Simulation summary

Task: estimate the DFT-LDA result for Sn2Ge2SSeTe2 (Pm) (4 + 4 superlattice).
Answer: volume 25.8 Å³ per atom

Q: What does GGA-PBEsol give for ordered InAs0.5Sb0.5 (P-4m2, No. 115)?
A: The volume is 31.4 Å³ per atom.

Task: estimate the r²SCAN result for ordered ScTa0.5Nb0.5O4 (Cmmm, No. 65) (1:1 superlattice).
Answer: volume 11.9 Å³ per atom

Task: estimate the EAM (force field) result for Fe3Ni (P4/mmm).
Answer: volume 11.7 Å³ per atom

Q: What does PET-OMAD-S (machine-learned potential) give for In3AlPNSb2 (Pmm2, No. 25) (1:1 superlattice)?
A: The volume is 24.6 Å³ per atom.

Q: What does GGA-PBEsol give for Li2FeO2 (P-3m1, No. 164)?
A: The volume is 8.5 Å³ per atom.

Task: estimate the DFT-LDA result for PbSnSSe (P4/mmm, No. 123).
Answer: volume 25.3 Å³ per atom

Task: estimate the PET-OMAD-S+D3(BJ) (machine-learned potential) result for ZnSiS3 (Cc, No. 9).
Answer: volume 19.3 Å³ per atom

Task: estimate the SevenNet-l3i5 (machine-learned potential) result for ordered Ba0.5Sr0.5TiO3 (P4/mmm, No. 123) (1:1 superlattice).
Answer: volume 12.7 Å³ per atom

Q: What does GGA-PBEsol give for K2PtC2 (P-3m1, No. 164)?
A: The volume is 23.4 Å³ per atom.

Task: estimate the GGA-PBEsol result for Ba2TaSnO6 (Fm-3m) (1 + 1 superlattice).
Answer: volume 14.9 Å³ per atom

Task: estimate the MACE-MPA-0 (machine-learned potential) result for ordered K0.5Na0.5HO (Pm, No. 6).
Answer: volume 15.2 Å³ per atom

Q: What does PET-OMat-S (machine-learned potential) give for ordered TiNiSi0.5Ge0.5 (R3m, No. 160) (1:1 superlattice)?
A: The volume is 14.8 Å³ per atom.

Q: What does PET-OMat-S (machine-learned potential) give for In2MnNi (P4/mmm, No. 123)?
A: The volume is 16.6 Å³ per atom.

Task: estimate the MEAM (force field) result for Ni2MnFe (P-6m2, No. 187) (2:2 superlattice).
Answer: volume 11.6 Å³ per atom

Q: What does PET-OMAD-S (machine-learned potential) give for Au3CuSn2Sb2 (P2, No. 3) (2:2 superlattice)?
A: The volume is 21.8 Å³ per atom.

Task: estimate the GGA-PBEsol result for AlCdC2Ni6 (P4/mmm, No. 123) (1:1 superlattice).
Answer: volume 10.7 Å³ per atom

Task: estimate the GGA-PBE result for ordered KCl0.5I0.25Br0.25 (P2/m, No. 10) (1:1 superlattice).
Answer: volume 37.0 Å³ per atom

Q: What does GGA-PBEsol give for CaBrCl (calcium bromide chloride) (F-43m, No. 216) (1:1 superlattice)?
A: The volume is 26.8 Å³ per atom.

Task: estimate the MACE-MPA-0+D3(BJ) (machine-learned potential) result for InGaO3 II.
Answer: volume 11.8 Å³ per atom
Measurements on it find a volume of 11.42 Å³/atom (diffraction).

Q: What does PBE+D3(BJ) give for NbSSe (R3m, No. 160)?
A: The volume is 19.7 Å³ per atom.

Q: What does SevenNet-l3i5 (machine-learned potential) give for rock salt scandium nitride?
A: The volume is 11.5 Å³ per atom.
In experiments on it, the volume is 10.94 Å³/atom (diffraction).

Q: What does PET-OMAD-S+D3(BJ) (machine-learned potential) give for 1T-HfS2 (P-3m1)?
A: The volume is 20.3 Å³ per atom.

Q: What does SevenNet-0 (machine-learned potential) give for ordered Sc0.5Al0.25Ga0.25N (Cm, No. 8) (1:1 superlattice)?
A: The volume is 10.4 Å³ per atom.